First-principles data

When CaCu5-type lanthanum pentanickel [P6/mmm] ((0001) plane strained biaxially by -0.8%) is calculated with PW91, the total magnetic moment per atom is 0.2 μB/atom.

We ran PBE0 on wurtzite aluminum arsenide and found that its computed direct band gap is 3.220 eV. As measured, AlAs (zincblende, F-43m) has a smallest direct gap of 3.02 eV (300 K, earlier measurement quoted from literature).

We ran SevenNet-l3i5 (machine-learned potential) on Tl2CO [P3m1] and found that its elastic stiffness constant C44 is 23.26 GPa, its ν (Hill average) is 0.335, its longitudinal sound speed in the polycrystalline material is 3.257 km/s, its S-wave velocity of the polycrystalline material is 1.621 km/s and its θ_D from elastic constants is 203.3 K.

We ran PBE on L10 PdPt [P4/mmm] and found that its frequency of the lowest Γ-point optical mode (negative values denote imaginary frequencies) is 140.5 1/cm.

When In4S3Te3 [C2/m] is calculated with r²SCAN+D3(BJ), the atomic volume is 28 Å³ per atom.

We ran PBE on NbN [I41md] (-1.5% biaxial strain in the (001) plane) and found that its atomic volume is 11 Å³ per atom. Measurements on unstrained NbN (Fm-3m) find a volume of 10.47 Å³/atom (diffraction).

We ran PBEsol on ZrNbSi2 [Immm] and found that its D_calc is 6.044 g/cm^3, its ⟨d_NN⟩ is 2.635 Å, its cell parameter a is 3.701 Å, its unit-cell edge length b is 4.719 Å, its unit-cell edge length c is 7.561 Å and its mean Zr-site bond distance (CN = 12) is 2.890 Å.

We ran PBEsol on MgZn3O4 [Amm2] and found that its frequency of the lowest Γ-point optical mode (negative values denote imaginary frequencies) is 86.99 1/cm.